rock-salt SrS (space group Fm-3m, No. 225) by PBEsol => highest zone-centre vibration of the computed cell 217.9 cm⁻¹
α-Mg3Sb2 by GW (G0W0@PBE) => theoretical smallest direct gap 1.671 eV
AuSb2 (space group Pa-3) by PBEsol (remark: without LO-TO splitting) => top optical phonon 160 cm⁻¹
KF (potassium fluoride) (space group Fm-3m, No. 225) by PBEsol => volume 18.5 Å³ per atom [experiment: volume 19.11 Å³/atom (diffraction)]